First-principles data

Ti2Co (I4/mmm) by HSE => volume 15 Å³/atom [observed: Ti2Co (Fd-3m): volume = 12.70 Å³/atom (diffraction)]
MgZnGe (magnesium zinc germanide) (P63/mmc) by PET-OMat-S (machine-learned potential) => volume 19 Å³/atom
Bi2Se2Te (R3m), +3% biaxial strain in the (0001) plane by CHGNet 0.3.0+D3(BJ) (machine-learned potential) (remark: doubtful: it relaxed to a cell whose proportions differ from the given one's by over 8%) => volume 29 Å³/atom [observed: unstrained Bi2Se2Te (R-3m): volume = 29.43 Å³/atom (diffraction)]
Mg4Li3Ge (magnesium lithium germanide) (R-3m) by PET-MAD-S 1.6 (machine-learned potential) => volume 19 Å³/atom
LiYTi2O6 (lithium yttrium titanium oxide) (R3), -0.5% uniaxial strain along [11-20] by HSE => volume 11 Å³/atom
YSi2 (P6/mmm), +2% uniaxial strain along [0001] by mBEEF => volume 19 Å³/atom [observed: unstrained YSi2 (P6/mmm): volume = 17.53 Å³/atom (diffraction)]
K2ScTlCl6 (R3), R3 order with 100% unlike pairs by GGA-PBEsol => volume 31 Å³/atom
C5H5BrIN (P21/m) by rVV10 => volume 14 Å³/atom
FeCo2Ni9 intermetallic (P4/mmm) by EAM (force field) => volume 11 Å³/atom
Sn8Ge3Si5 (Pm) by PET-OMAD-S (machine-learned potential) => volume 27 Å³/atom
Ti3SiC (Cmcm) by r²SCAN+SOC => volume 14 Å³/atom
TaW2Al5 intermetallic (P4/mmm) by HSE => volume 15 Å³/atom
InGaAs2 (indium gallium arsenide) (P3m1) by SCAN => volume 25 Å³/atom
cadmium metasilicate (R-3) by GGA-PBEsol => volume 10 Å³/atom [observed: CdSiO3 (P21/c): volume = 12.62 Å³/atom (293 K, diffraction)]
VRh intermetallic (P4/mmm), +2% uniaxial strain along [100] by PET-OMat-S (machine-learned potential) => volume 14 Å³/atom [observed: unstrained VRh (P4/mmm): volume = 13.58 Å³/atom (diffraction)]
Ru2NiCuAl2 intermetallic (P4mm), +0.5% uniaxial strain along [100] by r²SCAN => volume 13 Å³/atom